wurtzite cadmium telluride | PBE | average volume per atom 36.3 Å^3/atom [measured: CdTe (F-43m): volume 34.01 Å³/atom (diffraction)]
lutetium (P6_3/mmc) | PBE | average volume per atom 29.0 Å^3/atom [measured: volume 29.50 Å³/atom (diffraction)]
AlB2-type ScB2 (P6/mmm) | r2SCAN | average volume per atom 10.1 Å^3/atom [measured: volume 10.08 Å³/atom (diffraction)]
WMo (P21/m) | PBE | average volume per atom 15.9 Å^3/atom
Sr2ZnTeO6 (Fm-3m) | PBEsol+U | average volume per atom 12.2 Å^3/atom
NaSn2As2 (C2/m) | PBE | average volume per atom 26.8 Å^3/atom [measured: NaSn2As2 (R-3m): volume 25.55 Å³/atom (diffraction)]
ordered Cd0.75Zn0.25Te (P-43m) | PBE | average volume per atom 34.5 Å^3/atom
Ta2CuPtAl4 (Cmmm) | PET-OMat-S (machine-learned potential) | average volume per atom 15.8 Å^3/atom
Ti2NbRu3 (Cmmm) | PET-OMAD-S (machine-learned potential) | average volume per atom 14.6 Å^3/atom
alpha-quartz silica | MACE-MPA-0 (machine-learned potential) | average volume per atom 13.4 Å^3/atom [measured: volume 12.62 Å³/atom (diffraction)]
In3GaAl4N8 (P1) | PBE | average volume per atom 12.7 Å^3/atom
Bi4Sb4S6Te5Se (Pm) | r2SCAN+D3(BJ) | average volume per atom 28.8 Å^3/atom
Rb2CdHgF6 (Fm-3m) | RPBE | average volume per atom 19.5 Å^3/atom
Cu3TaSe3S (R3m) | PBEsol | average volume per atom 21.4 Å^3/atom
Lu2TaNbO8 (Immm) | r2SCAN | average volume per atom 12.9 Å^3/atom
FeMo (Pm-3m) | rSCAN | average volume per atom 13.7 Å^3/atom
Hf2MoWO10 (Cm) | LDA | average volume per atom 13.1 Å^3/atom
Ru2N (R-3m) | PBEsol | average volume per atom 10.8 Å^3/atom
In5GaSb3As3 (Cm) | SevenNet-l3i5+D3(BJ) (machine-learned potential) | average volume per atom 30.6 Å^3/atom
Ti4CN3 (P4/mmm) | PET-OMat-S (machine-learned potential) | average volume per atom 9.8 Å^3/atom
rock-salt cesium chloride (Fm-3m) | PET-OMAD-S (machine-learned potential) | average volume per atom 40.9 Å^3/atom [measured: volume 43.24 Å³/atom (diffraction)]
BaPbHf2O6 (P4/mmm) | PBEsol | average volume per atom 14.1 Å^3/atom
Ta2ReRu (Fm-3m) | PBE | average volume per atom 16.2 Å^3/atom
ordered Sn0.5Ge0.25Si0.25 (P3m1) | r2SCAN | average volume per atom 28.0 Å^3/atom
ZnCd5W2N8 (P1) | PET-OMat-S (machine-learned potential) | average volume per atom 15.3 Å^3/atom
Si4Ge3C (P-43m) | PBEsol | average volume per atom 18.1 Å^3/atom
Sc6In2CN (Fm-3m) | PBEsol | average volume per atom 17.9 Å^3/atom
KNaSe (F-43m) | PBE | average volume per atom 32.9 Å^3/atom [measured: KNaSe (Pnma): volume 28.00 Å³/atom (diffraction)]
Ga2AlP3 (I-4m2) | PBEsol | average volume per atom 20.2 Å^3/atom
In4Ga2Se3S3 (Cm) | PET-OMat-S+D3(BJ) (machine-learned potential) | average volume per atom 24.4 Å^3/atom
Hg2ZnCdTe4 (I-42m) | r2SCAN | average volume per atom 33.6 Å^3/atom
MgCdTeSe (I2_12_12_1) | PET-OMat-S (machine-learned potential) | average volume per atom 31.7 Å^3/atom